DFT results

| Crystal | Space group | System | Functional | Result | measured |
|---|---|---|---|---|---|
| Nb2Rh | Fmmm, no. 69 | - | DFT (PBEsol) | volume per atom 16.2 Å3/atom | - |
| YWAs3 | P2_1/m, no. 11 | (001) in-plane biaxial strain of -1.5%, no out-of-plane cell relaxation | DFT (PBEsol) | E(ε) − E(0) 3.833 meV/atom; mean biaxial stress (tension positive) -1.345 GPa | - |
| MnFe5Cd4 | P4/mmm, no. 123 | - | HSE12 | total magnetic moment per atom 1.90 Bohr magnetons per atom | - |
| VTe2 | P6_3mc, no. 186 | +1.5% biaxial strain parallel to (0001) | rev-vdW-DF2 | volume per atom 25.4 Å3/atom | unstrained VTe2 (C2/m): volume 24.47 Å³/atom (diffraction) |
| LaBi3Mo4N12 | C2, no. 5 | - | vdW-DF3-opt2 | electron effective mass m* 1.07 m_0 | - |
| C6H2B2Cl2Se4 | P-1, no. 2 | - | HSE06+D3(BJ) | theoretical direct gap E_g,dir 3.923 eV | - |
| SrAsH | R3m | +1.5% biaxial strain in the (0001) plane, other dimensions held | B1WC | theoretical direct gap E_g,dir 2.308 eV; median energy of optical transitions 5.365 eV | - |
| ordered Sr0.5Ca0.5MoO4 | I-4, no. 82 | - | BEEF-vdW | energy at which optical absorption first reaches 10 per micrometre 3.978 eV; reflectance R at λ = 589 nm 14.72 %; n at 589 nm 2.245; extinction coefficient at 589 nm 0.000; n at 193 nm 2.203; extinction coefficient at 193 nm 0.704 | - |